Simulation summary

Task: estimate the r²SCAN result for Ni2PtAl3 [Cmmm] (on the lattice of Ru2PtAl3).
Answer: calculated electronic band gap 0.00 eV

Q: What does SCAN give for CrB-type SiZr (uniaxial strain ∥ [100]: +1.5%)?
A: The density of electronic states g(E) within roughly 0.2 eV on either side of the Fermi level is 0.256 states/eV per atom and the average Fermi velocity is 4.926 10⁵ m/s.

Q: What does r2SCAN+D3(BJ) give for rhombohedral As (uniaxial strain ∥ [11̄00]: -2%)?
A: The mean atomic volume is 21.6 A^3/atom.
In experiments on unstrained As (R-3m), the volume is 21.30 Å³/atom (4 K, diffraction).

Task: estimate the PET-OMAD-S+D3(BJ) (machine-learned potential) result for Li2InGaSe2Te2 [P1].
Answer: E_f -0.64 eV/atom

Task: estimate the r2SCAN+D3(BJ) result for trigonal GeSeTa₂Te [P3m1].
Answer: density of electronic states g(E) within roughly 0.2 eV on either side of the Fermi level 0.312 states/eV per atom, Hill shear modulus 30.18 GPa, polycrystalline Young's modulus (Hill) 76.35 GPa, elastic tensor component C11 140.7 GPa, elastic tensor component C12 39.68 GPa and elastic tensor component C13 23.88 GPa

Q: What does PET-OMat-S (machine-learned potential) give for tetragonal Co₃Fe₈MnNi₄ [P4mm] (remark: without LO-TO splitting)?
A: The maximum zone-center phonon frequency (no LO-TO splitting) is 289 1/cm.

Q: What does PET-OMat-S (machine-learned potential) give for cubic NbPt₂ [Fd3̄m]?
A: The lowest optical-branch frequency at the BZ center (negative for an imaginary mode) is -77.60 1/cm.

Task: estimate the rSCAN result for post-aragonite CCaO₃ (P = 4 GPa) (remark: doubtful).
Answer: electron effective mass m* 1.77 mₑ

Q: What does r²SCAN give for orthorhombic Co₆Mn₅Pt [Cmmm]?
A: The max. atomic spin moment ms is 3.425 Bohr magnetons.

Q: What does GFN1-xTB (tight binding) give for tetragonal C₄MoV₃ [P4/mmm]?
A: The bulk modulus B is 234 GPa.

Task: estimate the r²SCAN result for monoclinic Co₂Ni₅Ru₅ [C2/m] (cell parameters taken from Fe₅Co₂Ni₅).
Answer: magnetic moment per atom 0.42 μ_B/atom

Task: estimate the WC result for A15 Nb.
Answer: density of electronic states g(E) within roughly 0.2 eV on either side of the Fermi level 1.504 states/eV per atom

Task: estimate the PET-OMAD-S (machine-learned potential) result for rhombohedral As₆Ga₅In₂P [R3m].
Answer: mean atomic volume 23.9 A^3/atom

Task: estimate the GFN1-xTB (tight binding) result for trigonal Pt₃S₃Se₇Ti₂ [P3m1] (shear strain of +1.8% between the [112̄0] and [11̄00] directions).
Answer: calculated electronic band gap 0.00 eV

Q: What does r²SCAN give for tetragonal CsLaO₆Sn₂ [P4/mmm] (uniaxial strain ∥ [001]: -1.5%) (remark: doubtful)?
A: The mh* (harmonic average over directions) is 1.948 mₑ.

Task: estimate the PET-OMat-S (machine-learned potential) result for cubic AgPdSn [F4̄3m].
Answer: bulk modulus B 83 GPa

Q: What does r²SCAN give for Cu2CoI4 [Fmm2] (+0.75% biaxial strain in the (001) plane)?
A: The lowest photon energy hν with α ≥ 10 μm⁻¹ is 1.291 eV, the spectral reflectance at 589 nm is 15.19 %, the RI at 589 nm is 2.094, the extinction coefficient k at 589 nm is 0.551, the RI at 193 nm is 2.543 and the extinction coefficient k at 193 nm is 1.095.

Task: estimate the r²SCAN result for tetragonal NPtTi₂V [P4/mmm].
Answer: lattice parameter a 4.126 angstrom, c 3.843 angstrom, mass per unit volume 9.029 g/cm3, average nearest-neighbor distance ⟨dNN⟩ 2.158 angstrom, shortest N nearest-neighbour distance 1.921 angstrom and d_max from N to its first coordination shell 2.063 angstrom

Q: What does rVV10 give for monoclinic CH₆N₄O₄ [P2₁/c] (P = 8 GPa) (remark: doubtful)?
A: The electron effective mass m* is 3.14 mₑ.

Task: estimate the HSE06 result for monoclinic CaSb₄ [P2₁/c].
Answer: calculated lowest direct bandgap 0.735 eV

Task: estimate the r2SCAN+rVV10 result for a sheet of CdSn5O6 (+0.8% biaxial strain in its plane) (remark: doubtful).
Answer: VBM depth below vacuum 5.04 eV

Task: estimate the r²SCAN result for tetragonal Ag₃Pt₂ [I4/mmm].
Answer: elastic tensor component C33 191.0 GPa, elastic tensor component C44 55.77 GPa, Voigt-Reuss-Hill Poisson ratio ν_VRH 0.372, longitudinal acoustic velocity (polycrystalline average) 3.848 km s⁻¹, transverse sound velocity vt of the polycrystalline aggregate 1.738 km s⁻¹ and θD from the mean sound velocity 230.1 K

Q: What does LDA give for GeBi2Se4 [R-3m]?
A: The density of electronic states g(E) within roughly 0.2 eV on either side of the Fermi level is 0.431 states/eV per atom.

Task: estimate the MS1 result for Rb2AgCrI6 [P-3m1].
Answer: electron effective mass m* 1.16 mₑ